Calculated properties

Within GGA-PBE, TaWMo2 (P2/m, #10) (+2% biaxial strain in the (001) plane) is found to have a lattice constant a of 2.842 Å, a unit cell dimension b of 4.595 Å, a cell parameter along the c axis of 5.232 Å, a density of 13.76 g cm⁻³, an average nearest-neighbor distance of 2.737 Å and a min. W–1NN distance of 2.738 Å. ScInGaN3 (P3m1, #156) (-1.6% biaxial strain in the (10-10) plane) was studied in GGA-PBEsol, where its cell parameter along the c axis equals 7.514 Å, its density equals 6.931 g cm⁻³, its average nearest-neighbor distance equals 2.171 Å, its min. In–1NN distance equals 2.262 Å, its d_max from In to its first coordination shell equals 2.301 Å and its ε_⊥ (normal to the (10-10) plane) equals 1.278 %. In the lab, unstrained Y2O3 (Ia-3) shows a volume of 14.81 Å³/atom (diffraction). Y2O3 (P-421c, #114) (+1.6% biaxial strain in the (110) plane) was studied in GGA-PBEsol, where its volume per atom equals 18 Å3/atom. LuNbO4 (P-4m2, #115) was studied in SCAN (remark: doubtful), where its electron effective mass m* equals 0.68 m_e. Within GGA-PBE, MgIn (P4/mmm) (-1% biaxial strain in the (110) plane) is found to have a near-Fermi-level density of states (DOS, window half-width ≈ 0.2 eV) of 0.409 states/eV per atom, a Fermi velocity averaged over the Fermi surface of 12.67 10⁵ m/s, an E_strain of 1.186 meV/atom and a mean in-plane normal stress in the tension-positive convention of -0.741 GPa. Within GGA-PBEsol, a nanosheet of AlN (+1.6% uniaxial strain along a shortest lattice vector, other dimensions held) is found to have a computed E_gap of 2.9 eV. Measurements on unstrained CdS (greenockite, P63mc) find a band gap of 2.4 eV. Within GGA-PBEsol, hexagonal CdS (+1% biaxial strain in the (10-10) plane) is found to have a computed direct gap E_g,dir of 1.011 eV. Measurements on unstrained NiTi (P21/m) find a volume of 13.69 Å³/atom (diffraction). Within PET-MAD-S 1.6 (machine-learned potential), NiTi (P21/m, #11) (-1.5% biaxial strain in the (010) plane) is found to have a volume per atom of 13 Å3/atom. When unstrained NiAl (Pm-3m) is measured, the volume is 11.96 Å³/atom (diffraction). Within LDA, NiAl (C2/m, #12) (-1% biaxial strain in the (010) plane) is found to have a volume per atom of 12 Å3/atom. Within rev-vdW-DF2, In3Ge2 (R-3m, #166) is found to have a near-Fermi-level density of states (DOS, window half-width ≈ 0.2 eV) of 0.488 states/eV per atom. Within PBE+U, Na3FeTi7O17 (Cm, #8) is found to have a heat of formation of -3.1 eV per atom. Within rev-vdW-DF2, AlBN2 (Amm2, #38) (at 3 GPa) (remark: doubtful) is found to have a lattice constant a of 5.260 Å.